Computed values

Te substituting for S (site 3 of 3) in Ga8Se5S3 (space group P3m1) (1 in 9) was studied in r²SCAN+D4, where its theoretical largest spacing between adjacent energy levels near the Fermi level equals 1.430 eV and its theoretical gap between the highest occupied and lowest unoccupied levels equals 1.430 eV.
A neutral Fᵢ center in rubidium hexafluorobismuthate (RbBiF₆) (space group R3̄, No. 148) (+2% biaxial strain in the (0001) plane, 24-atom supercell) was studied in PBEsol, where its theoretical largest spacing between adjacent energy levels near the Fermi level equals 5.062 eV and its theoretical gap between the highest occupied and lowest unoccupied levels equals 1.110 eV.
SnSi4C5 (space group P3m1) was studied in RPBE, where its theoretical largest spacing between adjacent energy levels near the Fermi level equals 0.622 eV and its theoretical gap between the highest occupied and lowest unoccupied levels equals 0.622 eV.
Within HSE06@PBE, LiAsF6 (space group R-3) is found to have a theoretical largest spacing between adjacent energy levels near the Fermi level of 8.199 eV and a theoretical gap between the highest occupied and lowest unoccupied levels of 8.199 eV.
3R-gallium selenide was studied in r²SCAN+D4, where its theoretical largest spacing between adjacent energy levels near the Fermi level equals 1.234 eV and its theoretical gap between the highest occupied and lowest unoccupied levels equals 1.234 eV. In the lab, it shows a band gap of 2.01 eV (295 K, photoluminescence peak).
Within HSE06, a neutral V_N center in willemite-II silicon nitride (28-atom supercell) is found to have a theoretical largest spacing between adjacent energy levels near the Fermi level of 2.349 eV, a theoretical gap between the highest occupied and lowest unoccupied levels of 0.000 eV, a M_tot per cell of 1 Bohr magnetons and a maximum atom-resolved spin moment of 0.098 Bohr magnetons. Experimentally, undoped Si3N4 (amorphous) has a band gap of 5.0 eV (298 K).
Sc4GeTe7 (space group P-3m1) was studied in HSE06, where its theoretical largest spacing between adjacent energy levels near the Fermi level equals 1.056 eV and its theoretical gap between the highest occupied and lowest unoccupied levels equals 1.056 eV.
A neutral V_N center (site 6 of 8) in ordered Sn₀.₅Ge₀.₅Si₂N₄ (space group Pm, No. 6) (28-atom supercell) was studied in PBE, where its theoretical largest spacing between adjacent energy levels near the Fermi level equals 1.192 eV and its theoretical gap between the highest occupied and lowest unoccupied levels equals 0.000 eV.
Fe substituting for Zn (site 1 of 3) in Zn3TeO6 (space group R3) (8.33% Fe) was studied in HSE06 (remark: doubtful), where its theoretical largest spacing between adjacent energy levels near the Fermi level equals 1.646 eV.
A Li_Mg center in B3 magnesium oxide (substitution level 1/16) was studied in HSEsol, where its theoretical largest spacing between adjacent energy levels near the Fermi level equals 4.487 eV, its theoretical gap between the highest occupied and lowest unoccupied levels equals 0.000 eV, its M_tot per cell equals 1 Bohr magnetons and its maximum atom-resolved spin moment equals 0.184 Bohr magnetons. Measurements on undoped MgO (phase not stated) find a band gap of 7.8 eV (bulk value, approximate).
Within HSE06@PBE, a neutral S vacancy (site 3 of 5) in Cd3Zn3S5Se (space group P3m1) (36-atom cell) is found to have a theoretical largest spacing between adjacent energy levels near the Fermi level of 1.924 eV and a theoretical gap between the highest occupied and lowest unoccupied levels of 1.924 eV.
Within PBE, Zn substituting for Ga in Cu2GaScO4 (space group P-3m1) (1 in 4) is found to have a theoretical largest spacing between adjacent energy levels near the Fermi level of 1.649 eV and a theoretical gap between the highest occupied and lowest unoccupied levels of 0.000 eV.
Cs₂PdHgI₆ (space group I4/mmm, No. 139) was studied in HSE06@PBE, where its theoretical largest spacing between adjacent energy levels near the Fermi level equals 1.698 eV and its theoretical gap between the highest occupied and lowest unoccupied levels equals 1.698 eV.
Within HSE06@PBE, a neutral V_S center (site 1 of 3) in a sheet of ordered WSe₀.₂₅S₁.₇₅ (36-atom supercell) is found to have a theoretical largest spacing between adjacent energy levels near the Fermi level of 1.954 eV and a theoretical gap between the highest occupied and lowest unoccupied levels of 1.954 eV.
A P_O center in fluorite cerium dioxide (substitution level 1/16) was studied in PBE0, where its theoretical largest spacing between adjacent energy levels near the Fermi level equals 1.747 eV, its theoretical gap between the highest occupied and lowest unoccupied levels equals 0.000 eV, its M_tot per cell equals 1 Bohr magnetons and its maximum atom-resolved spin moment equals 0.294 Bohr magnetons. Experiment gives undoped CeO2 (fluorite, Fm-3m) a band gap of 3.2 eV (single crystal, UV-visible absorption).
Within HSE06@PBE, a neutral O vacancy (site 1 of 2) in GaAl3O6 (space group R3) (40-atom cell) is found to have a theoretical largest spacing between adjacent energy levels near the Fermi level of 4.884 eV and a theoretical gap between the highest occupied and lowest unoccupied levels of 4.884 eV. Experimentally, GaAl3O6 (alloy, R-3c) has a band gap of 7.88 eV (film, XPS energy-loss onset).